Simulation summary

ordered PbSe₀.₅Te₀.₅ in P4mm, tetragonal, (110)-oriented surface, 12.7 Å film
functional: DFT-PBEsol
computed band-gap energy: 0.61 eV
experimental value: bulk PbSe0.5Te0.5 (alloy, Fm-3m): band gap 0.3 eV (300 K, optical gap)

ordered Ga₀.₂Al₀.₈Sb in Imm2, orthorhombic, (010)-oriented surface, 10.9 Å film
functional: rev-vdW-DF2
E_vac − E_CBM: 4.24 eV

ordered In₀.₅Al₀.₅O in P6₃/mmc, hexagonal
functional: DFT-PBEsol
cell length a: 2.900 angstrom
c-axis lattice parameter: 12.87 angstrom

1T-HfS₂, free-standing 2D crystal, 4 layers
functional: DFT (LDA)
E_vac − E_CBM: 5.54 eV

CdZnSeTe in P3m1, trigonal, (112̄0)-oriented surface, 4.3 Å film
functional: LAK
valence band maximum below the vacuum level: 5.94 eV

Fe in Fm3̄m, cubic, neutral Hᵢ center, 27-atom cell
functional: DFT-PBEsol
electronic DOS in a window of about ±0.4 eV centered on the Fermi energy: 1.557 states/eV per atom
spin polarization ratio near the Fermi energy: -0.09 %

Mg4GeSiO8 in P3m1, Li substituting for Mg (site 2 of 2), 1 in 8
functional: DFT-PBE
max. atomic spin moment m_s: 0.137 μ_B

SnGeSSe in Pmc21, sheet, 1 layer
functional: DFT (LDA)
effective mass of electrons: 0.52 mₑ